1. hexagonal strontium thorium silicide (SrTh3Si8) (No. 191): r²SCAN calculated band gap 0.00 eV
2. tetragonal Pt5SiSb (112) (No. 123): r²SCAN work function 5.19 eV
3. cubic cesium rubidium gold chloride (Cs3RbAuCl3) (No. 221), temperature: 600, bands: hse06, doping: 21: Boltzmann transport at a constant relaxation time (r2SCAN's bands fitted to HSE06's, without spin-orbit coupling) Seebeck coefficient with 10²¹ holes per cm³ at 600 K from the bands alone 46 μV/K, conductivity mass with 10²¹ holes per cm³ at 600 K 1.03 mₑ, complexity factor with 10²¹ holes per cm³ at 600 K 0.6, peak power factor with holes at 600 K for 10 fs 7.6 μW/(cm K²), peak power factor with holes at 600 K for 10 fs along the best axis 7.6 μW/(cm K²), ratio of the best axis's peak power factor with holes at 600 K to the worst axis's at that doping 1.0
4. InGa2Se3S (Cc), no spin: r2SCAN+rVV10 formation energy -0.68 eV per atom
5. orthorhombic HF (100) (No. 36): r2SCAN+rVV10 surface energy 0.13 J/m²
6. tetragonal Pd-Pt-Zn compound Pd3PtZn4 (No. 139): r²SCAN ratio of the second-greatest to the greatest of the three principal plasma energies 0.68, share of sunlight that a flat surface absorbs 32 %, transmittance of daylight through a film 10 nm thick 35 %, plasmonic quality −ε1/ε2 at 800 nm 1.08, reflectance at 800 nm 72 %, contrast of the reflectance between polarisations at 800 nm 31 points
7. cubic silver selenide (AgSe) (No. 205): r²SCAN shear modulus 5 GPa, Young's modulus 14 GPa
8. cubic Y3SiC (No. 221): r²SCAN volume 22.1 Å³ per atom
9. hexagonal ordered GeTe0.75Se0.25 (No. 186): HSE06 calculated band gap 0.28 eV
10. Pt2Mo-type Ni2Mo (101), no spin: r²SCAN work function 4.95 eV
11. hexagonal titanium mercury boride (Ti5HgB8) (No. 187): r²SCAN shear modulus 156 GPa, Young's modulus 376 GPa
12. hexagonal yttrium silicide (Y5Si3) (No. 193): r²SCAN shear modulus 57 GPa, Young's modulus 136 GPa
13. Li10Au3Zn4GaAl2As10 (C222): HSE06 calculated band gap 0.99 eV
14. rhombohedral scandium indium selenide (ScInSe2) (No. 166): r²SCAN volume 25.5 Å³ per atom
15. cubic Sn4AsSe3 (No. 221): r2SCAN+rVV10 formation energy -0.33 eV per atom
16. triclinic magnesium palladium oxide (MgPd3O7) (No. 2): r²SCAN net magnetic moment 0.00 μB per atom
17. GeTe (Cmc21), (100) surface: r2SCAN+D4 ionization potential 4.90 eV
18. Hf(TeO3)2 (Pa-3): r2SCAN+rVV10 volume 18.6 Å³ per atom
19. tetragonal Ba-Hf-Sn compound BaHf2Sn4 (No. 139): r²SCAN volume 25.9 Å³ per atom
20. PbTi2O5 (Pbam): r²SCAN shear modulus 61 GPa, Young's modulus 161 GPa
21. orthorhombic indium selenide (In4Se3) (No. 58), temperature: 300: Boltzmann equation in r2SCAN mean lattice thermal conductivity in r2SCAN at 300 K 0.73 W/(m K), lattice thermal conductivity in its worst direction at 300 K by the Boltzmann equation in r2SCAN 0.41 W/(m K), ratio of the best direction's lattice thermal conductivity to the worst's at 300 K by the Boltzmann equation in r2SCAN 2.63, mean width of the phonons, as a share of their frequency, at 300 K by the Boltzmann equation in r2SCAN 3.99 %, share of the lattice thermal conductivity that is tunnelling between modes at 300 K by the Boltzmann equation in r2SCAN 16.73 % [measured: thermal conductivity = 0.84 W/(m K) (polycrystal, 323 K, less the electrons' part, laser flash)]
22. rhombohedral Sn2CuNi2Hf3KSb2 (No. 160), temperature: 300: Boltzmann equation in PET-MAD, on a structure that the potential relaxed and DFT didn't share of the lattice thermal conductivity that is tunnelling between modes at 300 K by the Boltzmann equation in a learned potential 3.60 %, share of the heat-carrying phonons' scattering that is by four-phonon collisions at 300 K by the Boltzmann equation in a learned potential 7.0 %, free path beyond which half of the heat is carried at 300 K by the Boltzmann equation in a learned potential 29.1 nm, lattice thermal conductivity along a at 300 K by the Boltzmann equation in a learned potential 3.90 W/(m K), lattice thermal conductivity along b at 300 K by the Boltzmann equation in a learned potential 3.90 W/(m K), lattice thermal conductivity along c at 300 K by the Boltzmann equation in a learned potential 0.57 W/(m K)
23. rhombohedral scandium hafnium titanium nitride (Sc3HfTiN5) (No. 160): r2SCAN, for the best-conducting or the mean polarisation energy of the lowest plasmon for the best-conducting or the mean polarisation 2.05 eV
24. trigonal indium zirconium sulfide (In2ZrS5) (No. 164): r2SCAN+rVV10 calculated band gap 0.94 eV